DFT-PBEsol predicts that Mn5HgSe3Te3 [P3m1] has a V/N of 28.1 Å^3/atom.

DFT (r2SCAN) predicts that Nb4ZnC2As [P-6m2] has a V/N of 14.5 Å^3/atom.

DFT (r2SCAN) gives PtPd2Al [Fmmm] a V/N of 14.7 Å^3/atom.

DFT (LDA) predicts that arsenic(II) sulfide [C2/c] (P = 1.5 GPa) has a V/N of 20.6 Å^3/atom. As measured, AsS (C2/c) at ambient pressure has a volume of 25.08 Å³/atom (diffraction).

DFT-PBEsol gives TaTiCo4Al2 [P4/mmm] a V/N of 12.4 Å^3/atom.

hybrid DFT (HSE06) gives CsK2InBr4 [I4/mmm] (at 4 GPa) a V/N of 33.9 Å^3/atom.

PET-OMat-S (machine-learned potential) gives Cr3NiAl4 [P4/mmm] a V/N of 13.4 Å^3/atom.

SevenNet-0 (machine-learned potential) gives NbTa5Mo6 [Immm] a V/N of 16.9 Å^3/atom.

PET-OMat-S (machine-learned potential) gives TiAl3-type Pd3In [I4/mmm] (-1% biaxial strain in the (001) plane) a V/N of 16.4 Å^3/atom.

DFT (r2SCAN) gives MoRu5Si4 [P4/mmm] a V/N of 12.8 Å^3/atom.

mBEEF gives Sc6RuSe2 [P-62m] a V/N of 20.2 Å^3/atom.

rev-vdW-DF2 gives MoReS3Se [P3m1] a V/N of 18.5 Å^3/atom.

r2SCAN+SOC gives Na2TiN2 [P-3m1] a V/N of 15.0 Å^3/atom.

DFT-PBEsol predicts that La4SnTe4 [C2/m] has a V/N of 37.2 Å^3/atom.

MS0 predicts that BaZnAsF [P4/nmm] has a V/N of 21.4 Å^3/atom.

DFT-PBEsol predicts that CaLaY2Te4 [Imma] (Imma site ordering, fraction of unlike pairs = 46%) has a V/N of 29.8 Å^3/atom.

hybrid DFT (HSE06) predicts that Ag2NiGeSe4 [Pmn2_1] (remark: doubtful: it relaxed to a cell whose proportions differ from the given one's by over 8%) has a V/N of 23.8 Å^3/atom.

r2SCAN-L gives antiperovskite Sc3InN [Pm-3m] a V/N of 17.7 Å^3/atom. In experiments on it, the volume is 17.60 Å³/atom (diffraction).

DFT-PBEsol gives MgInB4 [P6/mmm] a V/N of 10.2 Å^3/atom.

DFT-PBEsol gives Cu2HfTe3 [C2/m] (-1.2% uniaxial deformation along [100]) a V/N of 23.6 Å^3/atom. As measured, unstrained Cu2HfTe3 (C2/m) has a volume of 24.42 Å³/atom (diffraction).

SevenNet-0 (machine-learned potential) gives NbWCN [P3m1] (P = 3 GPa) a V/N of 10.9 Å^3/atom.

DFT (r2SCAN) gives Hf2Zr2CN3 [P3m1] (+3% isotropic strain within the (0001) plane) a V/N of 12.6 Å^3/atom.

AM05 predicts that Na2N2F [C2/m] has a V/N of 13.0 Å^3/atom.

PET-OMat-S (machine-learned potential) gives YNi2 [Fd-3m] a V/N of 15.3 Å^3/atom. As measured, YNi2 (Fd-3m) has a volume of 15.43 Å³/atom (diffraction).